DFT results

Q: What does r2SCAN give for W₂AlAgO₈ (space group #13)?
A: The volume is 12 Å^3/atom.

Task: estimate the PBE+D3 result for AuInSSe (space group P3m1).
Answer: average Fermi velocity 4.117 10⁵ m/s

Q: What does rSCAN give for IrRuSi₄ (space group #166) (remark: doubtful: it includes the strain energy of another functional's geometry)?
A: The E_f is -0.4 eV atom⁻¹.

Task: estimate the r²SCAN+D3(BJ) result for Sn₃S₂Se₄ (space group #156) (+0.75% uniaxial strain along [1-100]).
Answer: conduction-band effective mass 0.37 m₀

Task: estimate the PBEsol result for AlCoFeMn (space group #216).
Answer: volume 11 Å^3/atom

Q: What does MACE-MPA-0+D3(BJ) (machine-learned potential) give for CaAgPO4 (space group Cmcm)?
A: The volume is 13 Å^3/atom.

Task: estimate the PBE+D3(BJ) result for MoWO₄ (space group #8) (at 4 GPa) (remark: doubtful).
Answer: conduction-band effective mass 0.65 m₀

Task: estimate the PBEsol result for Zr₂SrBaO₆ (space group #160).
Answer: theoretical energy band gap 3.3 eV

Task: estimate the MS2 result for lanthanum yttrium oxide (LaYO₃) (space group #156).
Answer: volume 15 Å^3/atom

Q: What does r2SCAN give for vacancy-ordered double perovskite cesium hafnium iodide?
A: The bulk elastic modulus is 10 GPa.

When BaSe (Fm-3m) is measured, the smallest direct gap is 3.66 eV (NaCl structure, 2 K, at X).
Q: What does PW91 give for rock-salt barium selenide (space group #225)?
A: The theoretical minimum direct energy gap is 2.600 eV.

Task: estimate the r2SCAN result for In₂ScN₃ (space group #36).
Answer: first-shell In bond distance (max.) 2.179 Å

Task: estimate the EAM (force field) result for Cu₂NiCo (space group #99).
Answer: elastic modulus C44 92.96 GPa, Poisson's ratio from the Hill-averaged bulk and shear moduli 0.298, longitudinal wave velocity of the polycrystalline aggregate 5.005 km/s, isotropic aggregate V_S 2.686 km/s and Debye temperature from elastic wave velocities 396.3 K

Q: What does PBE+D3 give for wurtzite copper(I) chloride (space group #186)?
A: The lowest ω_opt(Γ) (< 0 if imaginary) is 36.86 cm⁻¹.

Q: What does MACE-MPA-0+D3(BJ) (machine-learned potential) give for moschelite (HgI) (space group I4/mmm) (-0.75% uniaxial strain along [100])?
A: The strain energy per atom is 0.036 meV per atom and the uniaxial tensile stress (negative in compression) is -0.041 GPa.

Task: estimate the PBE result for Hf₂LaNaO₆ (space group #38).
Answer: volume 14 Å^3/atom

In experiments on MgH2 (P42/mnm), the bulk modulus is 45 GPa (TiO2 type).
Task: estimate the LDA result for rutile-type magnesium hydride.
Answer: bulk elastic modulus 55 GPa

As measured, unstrained CsI (Pm-3m) has a volume of 47.62 Å³/atom (diffraction).
Task: estimate the PBEsol result for rock-salt cesium iodide (+1.5% biaxial strain in the (001) plane).
Answer: volume 57 Å^3/atom

Q: What does r²SCAN+D3(BJ) give for mercury(II) hexafluorosilicate (HgSiF₆) (space group #123)?
A: The theoretical density is 3.931 g/cc, the mean nearest-neighbor separation is 1.857 Å, the lattice parameter a is 4.058 Å, the lattice constant c is 8.793 Å and the average Si-site bond length (2 nearest neighbors) is 1.571 Å.

As measured, unstrained SrRuO3 (perovskite, Pnma) has an ordered moment of 1.4 μB (for Ru, neutron diffraction).
Task: estimate the r2SCAN result for tetragonal perovskite SRO (space group #140) (+1% biaxial strain in the (110) plane).
Answer: density of electronic states g(E) within roughly 0.2 eV on either side of the Fermi level 0.268 states/eV per atom, spin polarization near E_F -81.54 %, maximum atom-resolved spin moment 1.446 μB, strain energy per atom 2.785 meV per atom and mean biaxial stress (tension positive) 3.751 GPa

Task: estimate the LDA result for Ge₃Si (space group #160) (-2.25% biaxial strain in the (0001) plane, other dimensions held) (remark: without LO-TO splitting).
Answer: highest-frequency Γ mode without LO–TO splitting 424 cm⁻¹

Task: estimate the PBEsol result for CoRu₃ (space group #187) (remark: doubtful).
Answer: ρλ perpendicular to the c-axis 4.838 10⁻¹⁶ Ω m², ρ_0λ along c 6.252 10⁻¹⁶ Ω m² and spin polarization near E_F -11.50 %

Q: What does PET-OMAD-S+D3(BJ) (machine-learned potential) give for TiSnS3Se (space group P3m1)?
A: The VRH shear modulus G is 31.18 GPa, the E_VRH is 77.52 GPa, the elastic modulus C11 is 132.5 GPa, the elastic modulus C12 is 32.20 GPa, the elastic modulus C13 is 20.17 GPa and the elastic modulus C33 is 68.69 GPa.

Q: What does LDA give for Ni₃Sb (space group #194)?
A: The density of electronic states g(E) within roughly 0.2 eV on either side of the Fermi level is 0.803 states/eV per atom.